Simulation summary

Compound & Space group & Case & Functional & Result & experiment \\
\hline
orthorhombic Ti₄MoGeSi₂ & No. 44 & (001) plane strained biaxially by +2.4% & LDA & calculated E_g 0.0 eV & - \\
Cr2Ga2SeS5 & Cm & spins alternating (001) planes & r2SCAN+rVV10 & average volume per atom 20 Å^3/atom & - \\
monoclinic Ta₂RhNi₈ & No. 12 & - & MACE-MPA-0 (machine-learned potential) & bulk modulus K 218 GPa & - \\
monoclinic Mg₂CdO₃ & No. 10 & - & LDA & calculated E_g 1.6 eV & - \\
Ti6IrCu & I4/mmm & - & SCAN+rVV10 & electronic density of states near the Fermi level (within about 0.2 eV) 0.944 states/eV per atom & - \\
triclinic C₂₈H₂₆N₄S₄ & No. 2 & at 3 GPa & r2SCAN+D3(BJ) & longest S bond length in the first coordination shell 1.747 Å; relative volume variation -14.52 % & - \\
Zn2SSe & Cm & -0.5% uniaxial strain along [100] & MACE-MPA-0 (machine-learned potential) & energy difference ΔE with respect to the unstrained lattice 0.143 meV/atom; uniaxial tensile stress (negative in compression) -0.418 GPa & - \\
rhombohedral Sr₂PtNiO₆ & No. 148 & (11-20) plane strained biaxially by -0.5% & GGA-PBEsol & calculated E_g 0.0 eV & - \\
rhombohedral Sr₂La₂NiW₂O₁₂ & No. 166 & at 10 GPa & HSE & calculated E_g 3.8 eV & - \\
Eu4Sb2O & I4/mmm & - & WC & calculated E_g 0.0 eV & - \\
orthorhombic LiCoN & No. 31 & +4.5% biaxial strain in (010), no Poisson relaxation & PBEsol+DMFT & maximum PM-phase persistent d-shell moment 0.377 μ_B; instantaneous d-shell moment (maximum over sites) 1.632 μ_B; quasi-particle mass in units of the bare band mass 1.565 & - \\
cubic BaFeO₃ & - & uniaxially strained by +2.4% along [001] & TPSS & net magnetic moment μ 0.7 μ_B/atom & unstrained BaFeO3 (cubic perovskite, Pm-3m): saturation moment per atom 0.7 μB (powder, in a saturating field, magnetisation) \\